Simulation summary

Task: estimate the DFT-PBEsol result for Ag6GaSn (P-6m2, No. 187).
Answer: volume per atom 17.3 A^3/atom

Q: What does PET-OMat-S (machine-learned potential) give for Ni3FePd5Co3 (P31m)?
A: The volume per atom is 13.0 A^3/atom.

In the lab, In2O3 (R-3c) shows a volume of 12.61 Å³/atom (diffraction).
Q: What does DFT-PBEsol give for In2O3 (C2/m, No. 12)?
A: The volume per atom is 13.2 A^3/atom.

Task: estimate the DFT-PBEsol result for HfTiNbVO8 (Pm, No. 6).
Answer: volume per atom 11.1 A^3/atom

Task: estimate the EAM (force field) result for FeWCoNi (Cmme) (remark: doubtful: it relaxed to a cell whose proportions differ from the given one's by over 8%).
Answer: volume per atom 12.6 A^3/atom

Task: estimate the DFT-PBEsol result for NaSbO2 (C2/c, No. 15).
Answer: volume per atom 15.1 A^3/atom

Q: What does DFT (LDA) give for SnPb2SiGe4 (Amm2, No. 38)?
A: The volume per atom is 26.4 A^3/atom.

Task: estimate the MACE-MPA-0 (machine-learned potential) result for YAl3N4 (C2/m, No. 12).
Answer: volume per atom 10.6 A^3/atom

Q: What does SCAN give for SrPbNiWO6 (F-43m)?
A: The volume per atom is 12.3 A^3/atom.

Task: estimate the PET-OMAD-S (machine-learned potential) result for PtCoOSe (R3m, No. 160).
Answer: volume per atom 13.3 A^3/atom

Q: What does SevenNet-0 (machine-learned potential) give for TiSiGe (P2/c)?
A: The volume per atom is 15.2 A^3/atom.

Task: estimate the DFT-PBEsol result for ScInO3 (R32).
Answer: volume per atom 12.2 A^3/atom

Task: estimate the MEAM (force field) result for Mn4Fe8Co3Ni (I4mm, No. 107) (remark: doubtful: it relaxed to a cell whose proportions differ from the given one's by over 8%).
Answer: volume per atom 11.7 A^3/atom

Task: estimate the PET-OMat-S+D3(BJ) (machine-learned potential) result for chalcopyrite MgSiN2.
Answer: volume per atom 10.5 A^3/atom

Q: What does PET-OMat-S (machine-learned potential) give for In5AlGa2Te8 (C2)?
A: The volume per atom is 32.0 A^3/atom.

Measurements on Ba3P4 (Fdd2) find a volume of 29.74 Å³/atom (diffraction).
Task: estimate the DFT (r2SCAN) result for Ba3P4 (Fdd2).
Answer: volume per atom 30.4 A^3/atom

Q: What does RPBE give for SnSi3O8 (C2, No. 5)?
A: The volume per atom is 15.6 A^3/atom.

Q: What does PET-MAD-S 1.6 (machine-learned potential) give for Sc2VN3 (P-3m1, No. 164)?
A: The volume per atom is 10.2 A^3/atom.

Q: What does DFT-PBEsol give for YInScAlO6 (R3, No. 146)?
A: The volume per atom is 11.4 A^3/atom.

Experiment gives V2O5 (Pmmn) a volume of 12.80 Å³/atom (292 K, diffraction).
Q: What does DFT-PBEsol give for α-V2O5 (Pmmn)?
A: The volume per atom is 12.6 A^3/atom.

Task: estimate the DFT-PBEsol result for Zr2Ti3N5 (C2/m, No. 12).
Answer: volume per atom 10.4 A^3/atom

Task: estimate the SevenNet-l3i5 (machine-learned potential) result for LuIn3Al4O12 (R3).
Answer: volume per atom 10.5 A^3/atom

Q: What does MACE-MPA-0 (machine-learned potential) give for MgCd3O4 (Amm2)?
A: The volume per atom is 16.5 A^3/atom.

Task: estimate the DFT-PBEsol result for TiMoGe2Si2 (C2).
Answer: volume per atom 14.3 A^3/atom

Q: What does DFT-PBEsol give for In4Ga2P3Sb3 (Cm, No. 8)?
A: The volume per atom is 27.7 A^3/atom.

Task: estimate the SevenNet-l3i5 (machine-learned potential) result for V2RhCoGe2 (Pmn21) (remark: doubtful: it relaxed to a cell whose proportions differ from the given one's by over 8%).
Answer: volume per atom 13.7 A^3/atom

When HgIn2Te4 (I-4) is measured, the volume is 33.81 Å³/atom (diffraction).
Task: estimate the PBEsol+D3 result for HgIn2Te4 (C2, No. 5).
Answer: volume per atom 33.3 A^3/atom

Q: What does PBEsol+D3(BJ) give for Se3S (Im-3m, No. 229)?
A: The volume per atom is 19.7 A^3/atom.

In the lab, MgGeO3 (C2/c) shows a volume of 10.88 Å³/atom (293 K, diffraction).
Q: What does DFT-PBEsol give for MgGeO3 (C2/m, No. 12)?
A: The volume per atom is 10.9 A^3/atom.

Q: What does MACE-MPA-0 (machine-learned potential) give for RuIr (P-3m1)?
A: The volume per atom is 14.1 A^3/atom.

Task: estimate the DFT-PBEsol result for Ga3PAs2 (P6_3mc, No. 186).
Answer: volume per atom 21.8 A^3/atom

Q: What does revPBE give for CuPt (P4/mmm, No. 123)?
A: The volume per atom is 14.2 A^3/atom.